Calculated properties

Task: estimate the r2SCAN+rVV10 result for orthorhombic yttrium sesquisulfide (Y2S3) [Fddd, no. 70].
Answer: V/N 25.7 A^3/atom
In experiments on Y2S3 (P21/m), the volume is 23.57 Å³/atom (293 K, diffraction).

Task: estimate the r2SCAN+U result for monoclinic gallium orthovanadate (GaVO4) [P2/c, no. 13].
Answer: V/N 9.6 A^3/atom

Q: What does DFT-PBEsol give for rhombohedral SrGe3Si4 [R-3m, no. 166]?
A: The V/N is 22.2 A^3/atom.

Task: estimate the r2SCAN+rVV10 result for monoclinic CsI2Cl5 [P21/m, no. 11].
Answer: V/N 32.6 A^3/atom

Task: estimate the r2SCAN+rVV10 result for cubic ZrPb6Te8 [Fm-3m, no. 225].
Answer: V/N 35.4 A^3/atom

Task: estimate the DFT-r2SCAN result for orthorhombic AlRb5O4 [Pca21, no. 29].
Answer: V/N 22.4 A^3/atom

Task: estimate the DFT-r2SCAN result for ScIrSb [F-43m].
Answer: V/N 20.9 A^3/atom

Q: What does DFT-r2SCAN give for triclinic barium orthotellurate (Ba3TeO6) [P-1, no. 2]?
A: The V/N is 16.7 A^3/atom.

Q: What does DFT-r2SCAN give for cation-ordered orthorhombic zinc titanium nitride?
A: The V/N is 12.0 A^3/atom.

Q: What does DFT-r2SCAN give for orthorhombic GaGe [Cmcm, no. 63]?
A: The V/N is 21.0 A^3/atom.

Q: What does r2SCAN+rVV10 give for hexagonal Ru3Ti3AsP2 [P-62c, no. 190]?
A: The V/N is 13.9 A^3/atom.

Task: estimate the rev-vdW-DF2 result for SbTe3 [R-3m].
Answer: V/N 32.7 A^3/atom